Simulation summary

At the r²SCAN+rVV10 level, BiPbRb (space group Imm2) shows a formation energy of -0.38 eV/atom.
According to DFT (r2SCAN), KSe₂Tl (space group I-42d) has a formation energy of -0.76 eV/atom.
At the r²SCAN+rVV10 level, PbTe₄Y₂ (space group P2/m) shows a formation energy of -1.31 eV/atom.
At the DFT (r2SCAN) level, C14 Mg₂Sr (space group P6₃/mmc) shows a formation energy of -0.11 eV/atom. As measured, it has a formation enthalpy of -21.3 kJ/mol (MgZn2 type (C14), 298 K).
At the DFT (r2SCAN) level, Tl3TmU5O18 (space group P-1) shows a formation energy of -2.93 eV/atom.
At the r²SCAN+rVV10 level, AsTe₃Tl₃ (space group R3m) shows a formation energy of -0.17 eV/atom.
According to DFT (r2SCAN), KNO₂ (space group Imm2) has a formation energy of -0.98 eV/atom. As measured, KNO2 (rhombic) has a formation enthalpy of -88.39 kcal/mol (298 K).
According to r²SCAN+rVV10, ThBr2Cl2 (space group C2/m) has a formation energy of -2.24 eV/atom.
At the DFT (r2SCAN) level, FeRu₂Ti (space group Fm-3m) shows a formation energy of -0.38 eV/atom.
According to r²SCAN+rVV10, Ga₂MgS₂Se₂ (space group R-3m) has a formation energy of -0.93 eV/atom.
According to rev-vdW-DF2, Cl₂MgTl₂ (space group R-3m) has a formation energy of -1.13 eV/atom.
At the DFT (r2SCAN) level, As₂CsIrPt (space group I-4m2) shows a formation energy of -0.48 eV/atom.
According to r²SCAN+rVV10, wurtzite CuI has a formation energy of -0.17 eV/atom. As measured, CuI (cubic, F-43m) has a formation enthalpy of -68 kJ/mol (298 K).
At the DFT (r2SCAN) level, AlLi (space group Pm-3m) shows a formation energy of -0.09 eV/atom. When AlLi (Fd-3m) is measured, the formation enthalpy is -48.6 kJ/mol (experimental value quoted from Barin's thermochemical tables).
At the rev-vdW-DF2 level, orthorhombic OPb shows a formation energy of -1.18 eV/atom. Experimentally, OPb (Pbcm) has a formation enthalpy of -217.3 kJ/mol, or -1.126 eV/atom (massicot, 298 K).
At the DFT (r2SCAN) level, Ba₃ClNaS₃ (space group R3m) shows a formation energy of -2.28 eV/atom.
At the DFT (r2SCAN) level, BNa₃O₃ (space group P-62m) shows a formation energy of -2.09 eV/atom.
At the r²SCAN+rVV10 level, Au₂BaO₂₈S₈ (space group I422) shows a formation energy of -1.27 eV/atom.
At the DFT (r2SCAN) level, BCN (space group P3m1) shows a formation energy of -0.75 eV/atom.
At the r²SCAN+rVV10 level, AsPSiZn (space group I2₁2₁2₁) shows a formation energy of -0.32 eV/atom.
At the DFT (r2SCAN) level, CsH₃Ir (space group P6₃/mmc) shows a formation energy of -0.22 eV/atom.
According to DFT (r2SCAN), PdS₂Sr (space group P4/mbm) has a formation energy of -1.36 eV/atom.
According to hybrid DFT (HSE06), BLi₄N₅ (space group Cmmm) has a formation energy of -0.52 eV/atom.
According to DFT (r2SCAN), PtZnGa (space group F-43m) has a formation energy of -0.54 eV/atom.
According to DFT (r2SCAN), CsP₂Pt₃Rh (space group P4/nmm) has a formation energy of -0.60 eV/atom.
According to DFT (r2SCAN), PSSe₂Tl (space group Immm) has a formation energy of -0.32 eV/atom.
According to r²SCAN+rVV10, Cs₅ScTe₈ (space group I-4) has a formation energy of -0.97 eV/atom.
At the r²SCAN+rVV10 level, PbBi2O4 (space group Cmc21) shows a formation energy of -1.32 eV/atom.
According to hybrid DFT (HSE06), Cd₆O₈Pd (space group Fm-3m) has a formation energy of -0.93 eV/atom.
At the DFT (r2SCAN) level, Cd3Po2Se (space group Imm2) shows a formation energy of -0.48 eV/atom.
According to DFT (r2SCAN), Na2BaZn (space group P4mm) has a formation energy of -0.01 eV/atom.
According to r²SCAN+rVV10, HNaSe (space group R3m) has a formation energy of -0.71 eV/atom. In experiments on HNaSe (II, R-3m), the formation enthalpy is -27.8 kcal/mol.